Calculated properties

- AlTi4MgC2 (space group P-6m2): HSE06 volume 14 Å³ per atom
- mercury indium selenide (space group P-42m): optB88-vdW volume 30 Å³ per atom [observed: HgIn2Se4 (I-4): volume 28.00 Å³/atom (diffraction)]
- Sn3Ge8C (space group P3m1): r²SCAN volume 24 Å³ per atom
- Pt2TiScCa (space group I-4m2): SCAN+rVV10 volume 21 Å³ per atom
- SiGe (space group Fmmm): PBEsol volume 23 Å³ per atom
- In3Te (space group R-3m): PET-OMAD-S (machine-learned potential) volume 29 Å³ per atom
- magnesium carbodiimide (space group C2/m): PBEsol (remark: doubtful: it relaxed to a cell whose proportions differ from the given one's by over 8%) volume 11 Å³ per atom
- tungsten digermanide (space group I4/mmm), +2% equibiaxial strain in (001): OFR2 volume 15 Å³ per atom
- CdMgSe2 (space group I41/amd): vdW-DF2 volume 24 Å³ per atom
- SrPbCdO2ICl (space group Cm): r²SCAN volume 25 Å³ per atom
- AgSb2 (space group P-3m1): r²SCAN volume 26 Å³ per atom
- BaCd2F6 (space group Immm): PET-MAD-S 1.6 (machine-learned potential) volume 15 Å³ per atom
- half-Heusler ScAuSn (space group F-43m): AM05 volume 22 Å³ per atom [observed: volume 22.04 Å³/atom (diffraction)]
- MoWV2 (space group Fm-3m): HSE06 volume 14 Å³ per atom
- InZrHf (space group P63/mmc): PET-OMAD-S (machine-learned potential) volume 21 Å³ per atom
- CoNi2Al (space group R-3m): PBEsol volume 11 Å³ per atom
- ZrNbSiC (space group P63mc): PBEsol volume 15 Å³ per atom
- LiAg2SbS4 (space group I-4), +0.5% uniaxial strain along [110]: PET-OMat-S (machine-learned potential) volume 24 Å³ per atom
- Al2InPdBa (space group I4mm): SG4 volume 23 Å³ per atom
- AlCdNiZr (space group P-6m2): r²SCAN+rVV10 volume 17 Å³ per atom
- Sc3BiAs4O16 (space group P2): r²SCAN volume 11 Å³ per atom
- TiHfGe (space group Ima2): HSE12s volume 18 Å³ per atom
- AgScSe2 (space group P3m1): PET-OMat-S (machine-learned potential) volume 24 Å³ per atom
- trisilver arsenate (space group P-43n): HSE06 volume 15 Å³ per atom [observed: volume 14.31 Å³/atom (diffraction)]